rhombohedral ZrSeH₂ [R3m] / HSEsol / theoretical direct gap E_g,dir: 0.965 eV
orthorhombic TiIrRhPt [Pmmm], -1.5% uniaxial deformation along [100] / DFT-r2SCAN / maximum first-shell bond length around platinum: 2.759 angstrom / avg. transverse strain ε_T: 0.497 %
hexagonal AuSn [P6̄m2] / DFT-PBEsol / minimum optical phonon frequency ω_min at the Γ point (imaginary modes negative): 74.66 1/cm
cubic MgScIrGe [F4̄3m] / DFT-HSE06 / theoretical bandgap energy: 0.86 eV
In2AlPSb2 [I-4m2], on the lattice of In2AlAsSb2 / DFT-PBEsol (remark: doubtful: the gap is so narrow that the bands may be crossed or inverted) / theoretical bandgap energy: 0.04 eV
PtPdNi4 [F-43m], on the lattice of MnPdNi4 / DFT-HSE06 (remark: doubtful: the run may have ended in a false, metastable or unconverged electronic or spin state) / minimum optical phonon frequency ω_min at the Γ point (imaginary modes negative): 74.40 1/cm
cubic Cs₂AgBiCl₆ / DFT-r2SCAN (remark: without LO-TO splitting) / highest-frequency Γ mode without LO–TO splitting: 276 1/cm; vs experimental value: highest zone-centre phonon 282 cm⁻¹ (powder, Raman)
SrCaPbSnO6 [Pc] / GAM / effective mass of electrons: 0.53 m₀
tetragonal Zr₆IrPd [I4/mmm] / HSE12s / theoretical bandgap energy: 0.00 eV
tetragonal HfV₃P₂ [I4mm], +1.5% equibiaxial strain in (110), other strain components zero / DFT-HSE06 / density of electronic states g(E) within roughly 0.2 eV on either side of the Fermi level: 0.485 states/eV per atom / strain energy: 9.882 meV atom⁻¹ / average in-plane stress (tensile positive): 7.352 GPa
rhombohedral Mg₂SSe [R3̄m], 5 GPa / DFT-r2SCAN / atomic volume: 17.8 Å3/atom
tetragonal Ni₄Zn₃Al [I4/mmm], 2.5 GPa / DFT-HSE06 / theoretical bandgap energy: 0.00 eV